Calculated properties

r2SCAN predicts that Na$_2$CaIrO$_4$ (space group P2/m) has a volume per atom of 12.0 Å³ per atom.

r2SCAN gives AgGa$_4$Al$_7$ (space group P$\bar{3}$m1) a volume per atom of 16.4 Å³ per atom.

r2SCAN+rVV10 gives Y$_5$AgTe$_4$ (space group I4/m) a volume per atom of 28.5 Å³ per atom.

r2SCAN+U gives CoCr3(PO4)6 (space group P1) a volume per atom of 12.3 Å³ per atom.

r2SCAN+rVV10 gives C$_6$H$_{12}$O$_6$ (space group P$\bar{1}$) a volume per atom of 7.5 Å³ per atom. Experiment gives it a volume of 7.89 Å³/atom (180 K, diffraction).

r2SCAN predicts that NiPdGe (space group P$\bar{6}$2m) has a volume per atom of 13.4 Å³ per atom.

r2SCAN+U gives MgCr$_2$O$_6$ (space group C2/m) a volume per atom of 12.5 Å³ per atom.

r2SCAN gives YMg$_4$Pd$_2$ (space group P4$_2$/mnm) a volume per atom of 20.4 Å³ per atom.

r2SCAN+rVV10 predicts that KScGeCl$_6$ (space group P$\bar{3}$1c) has a volume per atom of 28.3 Å³ per atom.

r2SCAN gives Ba2Au3Ge5 (space group Ibam) a volume per atom of 22.8 Å³ per atom.

r2SCAN predicts that FeCoGa2 (space group I4/mmm) has a volume per atom of 12.2 Å³ per atom.

r2SCAN+rVV10 gives Na3DyTm2Te6 (space group C2/m) a volume per atom of 30.5 Å³ per atom.

r2SCAN+U gives BaLaCoO$_4$ (space group P2$_1$2$_1$2$_1$) a volume per atom of 15.1 Å³ per atom.

r2SCAN+rVV10 gives La$_3$BiO$_4$Br$_4$ (space group Pmm2) a volume per atom of 21.2 Å³ per atom.

r2SCAN predicts that Ag$_4$Au$_3$Zn (space group Immm) has a volume per atom of 17.1 Å³ per atom.

r2SCAN gives Sc4InGa3 (space group Pmm2) a volume per atom of 21.0 Å³ per atom.

r2SCAN+rVV10 predicts that EuGeBr$_4$ (space group C2) has a volume per atom of 32.9 Å³ per atom.

r2SCAN predicts that Zr$_3$NbIn$_2$ (space group Cmmm) has a volume per atom of 21.5 Å³ per atom.

r2SCAN+U+rVV10 predicts that V3SBr7 (space group Cm) has a volume per atom of 25.5 Å³ per atom.

r2SCAN gives YFe2As2 (space group I4/mmm) a volume per atom of 17.6 Å³ per atom.

r2SCAN predicts that CaSc$_2$PaS$_6$ (space group R3) has a volume per atom of 23.6 Å³ per atom.

r2SCAN gives Am$_2$Ti$_2$O$_7$ (space group Cmc2$_1$) a volume per atom of 12.2 Å³ per atom.

r2SCAN predicts that TaNb6Bi (space group Pm-3) has a volume per atom of 18.8 Å³ per atom.

r2SCAN gives PtCrPaO6 (space group P-31c) a volume per atom of 11.7 Å³ per atom.